DFT results

Compound  Space group  Case  Theory  Remark  Result  expt.
TiNiGeSi  Pmn2₁, orthorhombic  (100) facet, 7.7 Å thick  r2SCAN  -  surface formation energy 1.24 J m-2  -
InGaAl2P4  P3m1  -  TPSS  -  computed maximum bandgap in the neighbourhood of the Fermi energy 1.272 eV; computed energy of the lowest unoccupied state relative to the highest occupied state 1.272 eV  -
ordered Hf₀.₂₅Ti₀.₇₅O₂  C222, orthorhombic  neutral V_Ti (site 1 of 2), 36-atom cell, μ_i = μ_i(pure element)  PET-OMat-S+D3(BJ) (machine-learned potential)  -  formation energy E_f 15.23 eV  -
ordered Ge₀.₇₅Si₀.₂₅O₂  P2/m, monoclinic  N_O (site 3 of 4), 3.12% N doping  PBE  -  lattice parameter a 4.429 Å; b 2.856 Å; c-axis length 8.880 Å; mean distance between the dopant and its 3 nearest neighbours 1.890 Å; relative change in volume per atom 0.464 %  -
AgCuAl₆  Pmmm, orthorhombic  Ni_Cu, 1-in-4 replacement  vdW-DF  doubtful  near-Fermi-level density of states (DOS, window half-width ≈ 0.4 eV) 0.321 states/eV per atom  -
HfZrS4  C2/m  Bi substituting for Zr, 25% Bi  r2SCAN  doubtful  M_tot per cell 0.124 μB; highest spin magnetic moment among all atomic sites 0.011 μB  -
Pt  Fm-3m, cubic  (110) facet, 12.5 Å thick  PBE  -  work function 5.36 eV  work function 5.4 eV ((110) face)
TlGaSeTe  P4/mbm, tetragonal  (100) facet, 12.7 Å thick  PW91  -  IP 5.44 eV  -
Al2CS  R-3m  (11-20) surface, 6.4 Å film  PBE+D4  doubtful: it includes the strain energy of another functional's geometry  surface formation energy 1.87 J m-2  -
VNbO₄  P-42₁m, tetragonal  -  PBEsol  -  lattice parameter a 4.679 Å; c-axis length 5.895 Å; theoretical density 5.349 g/cc; mean distance to the closest neighbouring atom 1.964 Å; shortest interatomic distance 1.941 Å  -
Nb₃CN₂  C2/m, monoclinic  -  PBEsol  -  near-Fermi-level density of states (DOS, window half-width ≈ 0.4 eV) 0.404 states/eV per atom  -
Ta3CN2  Amm2  (010) surface, 13.7 Å film  PBE  doubtful: it includes the strain energy of another functional's geometry  surface formation energy 3.28 J m-2  -
Ti₂Cu  I4/mmm, tetragonal  -  r2SCAN  -  lattice parameter a 2.926 Å; c-axis length 10.68 Å; theoretical density 5.783 g/cc; mean distance to the closest neighbouring atom 2.693 Å; shortest interatomic distance 2.693 Å  a = 2.943, c = 10.784 Å
MgCdTe2  R3m  -  HSE06  -  computed minimum direct energy gap 2.208 eV  -
epsilon-Cu₃Sb  -  (100) facet, 4.3 Å thick  PBE  -  work function 4.33 eV  -
RuO2  P42/mnm  F substituting for O, 1 in 16  SevenNet-l3i5 (machine-learned potential)  -  substitution energy -0.73 eV  -